## YScInGaN4 (P2/m)
DFT (PBEsol) results
theoretical band-gap energy: 1.5 eV

## orthorhombic aluminum orthoniobate (Cmmm), (010)-oriented surface, 9.7 Å thick layer
DFT (PBE) results
theoretical band-gap energy: 1.4 eV

## rhombohedral GaLuO₃ (R3)
HSEsol results
theoretical band-gap energy: 4.8 eV

## orthorhombic YAl₂N₃ (Cmc2₁), (110)-oriented surface, 5.0 Å thick layer
HSE06@PBE results
theoretical band-gap energy: 2.7 eV

## orthorhombic Ga₂AlN₃ (Imm2)
HSE06@PBE results
theoretical band-gap energy: 3.8 eV
observed: Ga2AlN3 (alloy, P63mc): band gap = 4.09 eV (film, photoluminescence peak)

## Cu2GeSe3 (Cc), (010) surface, 5.9 Å film
SCAN results
theoretical band-gap energy: 0.0 eV
observed: bulk Cu2GeSe3 (Cc): band gap = 0.81 eV (300 K, optical absorption edge)

## AgI (F-43m)
PBE0 results
theoretical band-gap energy: 3.1 eV
observed: band gap = 2.8 eV (zincblende)

## orthorhombic disilver sulfate
DFT (r2SCAN) results
theoretical band-gap energy: 1.7 eV
observed: band gap = 3.86 eV (orthorhombic, powder, 300 K, UV-vis-NIR diffuse reflectance)